{"formula": "YSc2In3N6", "sg": "Cm", "xc": "HSE06", "calculated minimum direct band gap [eV]": 2.161}
{"formula": "dimorphite (As4S3)", "case": "P = 1 GPa", "xc": "r²SCAN+D3(BJ)", "hole effective mass (harmonic mean over directions) [m₀]": 0.834}
{"formula": "VO", "sg": "I-4m2", "xc": "r2SCAN", "remark": "doubtful", "mean atomic volume [Å^3/atom]": 11.7, "expt.": "VO (Fm-3m): volume 8.57 Å³/atom (diffraction)"}
{"formula": "Co3Pd2Si5", "sg": "P4/mmm", "xc": "r2SCAN", "remark": "doubtful: the cells may be in different spin or electronic states, so their differences needn't come from the stated change", "bulk modulus [GPa]": 203}
{"formula": "Ti5Al2C2N", "sg": "R-3m", "xc": "PET-OMat-S (machine-learned potential)", "elastic stiffness coefficient c44 [GPa]": 115.8, "Poisson's ratio (Voigt–Reuss–Hill average)": 0.197, "polycrystalline longitudinal elastic wave velocity vl [km s⁻¹]": 8.451, "polycrystalline transverse sound velocity [km s⁻¹]": 5.191, "Debye temperature from elastic constants [K]": 725.4}
{"formula": "B1 RbF", "case": "[001] axis strained uniaxially by +1%", "xc": "PET-OMAD-S+D3(BJ) (machine-learned potential)", "strain energy [meV per atom]": 0.428, "tension-positive uniaxial stress [GPa]": 0.632}
{"formula": "Ru2Co5", "sg": "R-3m", "xc": "PBEsol", "mean atomic volume [Å^3/atom]": 11.5}
{"formula": "SiCoGe", "sg": "Pnma", "xc": "MACE-MPA-0 (machine-learned potential)", "remark": "without LO-TO splitting", "top zone-centre optical mode [1/cm]": 347}